According to BEEF-vdW, La5Cu (space group P4/mmm) has a calculated band gap of 0.00 eV. At the r²SCAN level, Mg2ZnN2 (space group No. 139) shows a calculated smallest direct gap of 0.798 eV. At the PBEsol level, SrCa3Pt (space group No. 221) shows a calculated band gap of 0.00 eV. According to PBEsol, face-centered tetragonal In (+2% uniaxial strain parallel to [001]) has a density of states within about 0.2 eV of the Fermi level of 0.422 states/eV per atom, a mean Fermi velocity of 15.59 10⁵ m/s, a Drude plasma energy (mean over directions) of 10.49 eV, a Drude plasma energy (in the basal plane) of 10.41 eV, a Drude plasma energy (along c) of 10.66 eV and a resistivity times mean free path, ρλ (mean over directions) of 7.367 10⁻¹⁶ Ω m². In experiments on unstrained In (I4/mmm), the plasma energy is 10.9 eV (unrestricted Drude plus two-Lorentz fit). According to r²SCAN, Ba3In2O6 (space group I4/mmm) (+1% uniaxial strain along [110]) has a lattice constant a of 4.219 Å, a lattice constant c of 21.59 Å, a density of 6.374 g/cm³, a mean distance to the nearest neighbour of 2.254 Å, a shortest distance from Ba to its first shell of neighbours of 2.561 Å and a longest distance from Ba to its first shell of neighbours of 2.783 Å. In experiments on unstrained Ba3In2O6 (I4/mmm), a = 4.187, c = 21.704 Å (diffraction). According to HSE06, Rb3NaAuICl2 (space group No. 6) (strained +2.25% in shear between [100] and [010]) has a lowest optical phonon at the zone centre (negative if imaginary) of 27.68 cm⁻¹. According to HSE06, AlB4N5 (space group No. 44) (6 GPa) has a calculated smallest direct gap of 4.724 eV. According to GFN1-xTB (tight binding), wurtzite InAs (space group No. 186) (+0.8% uniaxial strain parallel to [0001]) has an energy relative to the unstrained cell of 0.371 meV/atom and a uniaxial stress, positive in tension of 0.531 GPa. According to LDA, MgH4O2I2 (space group No. 12) has a hole mass (harmonic mean over directions) of 0.928 m_e. At the PBEsol level, ordered Hg0.4Zn0.6S (space group No. 160) (-1% uniaxial strain parallel to [11-20]) shows a lowest optical phonon at the zone centre (negative if imaginary) of 22.79 cm⁻¹. At the r2SCAN+SOC level, Ti2MoAl (space group No. 40) shows a volume of 16.0 Å³ per atom. According to r2SCAN+D3(BJ), 2H-SnS2 (space group No. 164) (+1.6% isotropic strain within the (10-10) plane) has a volume of 23.6 Å³ per atom. At the PBEsol level, wurtzite CdSe (space group P63mc) (at 8 GPa) shows a volume of 25.1 Å³ per atom. Experiment gives CdSe (P63mc) at ambient pressure a volume of 28.05 Å³/atom (diffraction). At the vdW-DF-cx level, Sr2TlInBr2Cl4 (space group No. 1) (remark: doubtful: it relaxed to a cell whose proportions differ from the given one's by over 8%) shows an electron effective mass of 1.09 electron masses. At the LAK level, Th2N2Se (space group No. 164) (+2% uniaxial strain parallel to [1-100]) shows an energy relative to the unstrained cell of 3.460 meV/atom and a uniaxial stress, positive in tension of 2.754 GPa. According to PET-OMat-S (machine-learned potential), Rh2CuTi3 (space group No. 65) has a shear modulus (Hill average) of 32.87 GPa, a Young's modulus (Hill average) of 92.36 GPa, a Poisson's ratio (Hill average) of 0.405, a longitudinal speed of sound in a polycrystal of 5.172 km/s, a transverse speed of sound in a polycrystal of 2.065 km/s and an elastic Debye temperature of 283.5 K. At the r²SCAN level, WRuCoIr (space group No. 47) shows a lowest optical phonon at the zone centre (negative if imaginary) of 95.16 cm⁻¹. At the PBEsol level, TiWPtAl5 (space group Pmm2) shows a density of states within about 0.2 eV of the Fermi level of 0.556 states/eV per atom, a shear modulus (Hill average) of 82.73 GPa, a Young's modulus (Hill average) of 209.6 GPa, a Poisson's ratio (Hill average) of 0.267, a longitudinal speed of sound in a polycrystal of 5.787 km/s and a transverse speed of sound in a polycrystal of 3.263 km/s. At the TPSS level, LaHf2Al4 (space group I4/mmm) (on the lattice of LaNb2Al4) shows a density of states within about 0.2 eV of the Fermi level of 0.906 states/eV per atom. According to r²SCAN, Ba2OsInO6 (space group No. 225) (remark: not the ground state) has a magnetic moment of 0.30 μB per atom. According to HSE06, CoNiSn2 (space group No. 164) (remark: without LO-TO splitting) has a highest zone-center phonon of 251 cm⁻¹. According to PBEsol, CaZnO2 (space group No. 63) has a formation energy of -2.20 eV per atom. According to PBEsol, rock-salt PbSe (strained +5.4% in shear between [001] and [110]) (remark: without LO-TO splitting) has a highest zone-center phonon of 61 cm⁻¹. In the lab, unstrained PbSe (NaCl type, Fm-3m) shows a zone-centre TO phonon of 44 cm⁻¹ (77 K). According to MS-B86bl, Ag2BC2 (space group No. 139) has a formation energy of 1.18 eV per atom. According to PET-OMat-S (machine-learned potential), MoPt4 (space group I4/m) (-1% biaxial strain in the (001) plane) has a lowest optical phonon at the zone centre (negative if imaginary) of 111.1 cm⁻¹. At the GW (G0W0 from r2SCAN) level, In3Ga2AlP6 (space group No. 21) shows a calculated band gap of 2.07 eV. At the LAK level, Pb4Se2STe (space group No. 65) shows a volume of 31.9 Å³ per atom. At the vdW-DF-cx level, CrNi2Pd (space group No. 123) shows a magnetic moment of 0.55 μB per atom. At the r²SCAN level, Hg3S2Se (space group No. 31) (using the Cd3S2Se cell parameters) shows a mean distance to the nearest neighbour of 2.557 Å and a mean distance from the Hg site to its 4 nearest neighbours of 2.583 Å. According to PET-OMat-S (machine-learned potential), MnPd2Pb (space group Fm-3m) (-1.2% biaxial strain in the (001) plane) has a lowest optical phonon at the zone centre (negative if imaginary) of 84.33 cm⁻¹. At the HSE06 level, Na2InSbI5Br (space group P1) (remark: doubtful: it includes the strain energy of another functional's geometry) shows an energy of mixing from Na2InSbI6 and Na2InSbBr6 in the R3 structure of 5.068 meV/atom. According to r²SCAN, Lu2Ti2O7 (space group No. 12) has a volume of 14.2 Å³ per atom.